With WC, we obtain for Ba3SrGa4Si4 (P-6m2) (remark: doubtful: it includes the strain energy of another functional's geometry) an E_f of -0.47 eV per atom.

With DFT (PBEsol), we obtain for CuTlGeS₄ (I-4, #82) an E_f of -0.30 eV per atom.

Calculations on Li₂NbBiO₆ (R-3, #148) with optPBE-vdW yield an E_f of -2.08 eV per atom.

Calculations on Hf₆N₂O (P-31m, #162) with MS-B86bl yield an E_f of -1.34 eV per atom.

With vdW-DF-C09, we obtain for Ti₂Pt₂PbSi (P-4m2, #115) (remark: doubtful: it includes the strain energy of another functional's geometry) an E_f of -0.65 eV per atom.

Calculations on Y₂Cl₂I₃Br (P1, #1) with PET-OMat-S+D3(BJ) (machine-learned potential) yield an E_f of -2.10 eV per atom.

With HSE06 hybrid DFT, we obtain for ordered Sn₀.₁Si₀.₅Ge₀.₄ (Imm2, #44) an E_f of 0.06 eV per atom.

With optPBE-vdW, we obtain for Ag₄TiGeS₆ (P1, #1) an E_f of -0.54 eV per atom.

Calculations on Ti₂NbMoSi₄ (Pmm2, #25) with DFT (PBEsol) yield an E_f of -0.45 eV per atom.

With r²SCAN+rVV10, we obtain for AgCd₂GaSe₄ (I-4, #82) (remark: doubtful: it includes the strain energy of another functional's geometry) an E_f of -0.60 eV per atom.

With DFT-LDA, we obtain for AuPd₃In₂ (Amm2, #38) (remark: doubtful: it includes the strain energy of another functional's geometry) an E_f of -0.44 eV per atom.

With SevenNet-0 (machine-learned potential), we obtain for Hf₂AlC MAX phase (P6₃/mmc, #194) an E_f of -0.73 eV per atom.

Calculations on Zr₄ZnGa (I422, #97) with SCAN (remark: doubtful: it includes the strain energy of another functional's geometry) yield an E_f of -0.40 eV per atom.

With rev-vdW-DF2, we obtain for AlB₃Sb₂As₂ (Cm, #8) (remark: doubtful: it includes the strain energy of another functional's geometry) an E_f of 0.29 eV per atom.

With HSE06 hybrid DFT, we obtain for MgInCu (P4/nmm, #129) (remark: doubtful: it includes the strain energy of another functional's geometry) an E_f of -0.05 eV per atom.

Calculations on Cd₆Se₃TeS₂ (P31m, #157) with PET-MAD-S 1.6 (machine-learned potential) yield an E_f of -0.75 eV per atom.

With BEEF-vdW, we obtain for Ca₃Cd₂Al (P4/mmm, #123) an E_f of -0.30 eV per atom.

With DFT (PBEsol), we obtain for LaInS₂ (R-3m, #166) an E_f of -1.41 eV per atom.

Calculations on InGa₂BP₄ (Cm, #8) with r2SCAN meta-GGA yield an E_f of -0.27 eV per atom.

With r²SCAN+SOC, we obtain for In2GaPSb2 (P3m1) an E_f of -0.24 eV per atom.

With DFT (PBEsol), we obtain for ordered CGe₀.₅Si₀.₅ (P3m1, #156) an E_f of 0.65 eV per atom.

With SevenNet-0 (machine-learned potential), we obtain for Y₂Ir₂Ga (Immm, #71) an E_f of -0.89 eV per atom.

With r2SCAN meta-GGA, we obtain for ZrRh₂Li (P4/mmm, #123) an E_f of -0.64 eV per atom.

Calculations on WMoCuPt (Pmmm) with r2SCAN meta-GGA yield an E_f of 0.05 eV per atom.

With OFR2, we obtain for Ca₂MgCrO₆ (I4/m, #87) (remark: doubtful: it includes the strain energy of another functional's geometry) an E_f of -2.46 eV per atom.

With SevenNet-0+D3(BJ) (machine-learned potential), we obtain for Ba₂CaB₂Se₄S₂ (P-1, #2) an E_f of -1.32 eV per atom.

With DFT-LDA, we obtain for ZrHf₂CuN (P4/mmm, #123) an E_f of -0.95 eV per atom.

With DFT (PBEsol), we obtain for Rb₂Ag₂ThO₄ (C2/m, #12) an E_f of -1.73 eV per atom.

With DFT (PBEsol), we obtain for AlPO₄ (P2/c, #13) an E_f of -2.46 eV per atom. As measured, AlPO4 (P3221) has a formation enthalpy of -1734 kJ/mol (298.15 K, HF solution calorimetry of Juza et al.).

With r2SCAN meta-GGA, we obtain for Hf₂TiCN₂ (Imm2, #44) an E_f of -1.67 eV per atom.

With PET-MAD-S 1.6 (machine-learned potential), we obtain for Ga₂AlN₂Sb (P3m1, #156) an E_f of -0.55 eV per atom.

Calculations on AlB₇P₈ (P3m1, #156) with PET-OMat-S (machine-learned potential) yield an E_f of -0.30 eV per atom.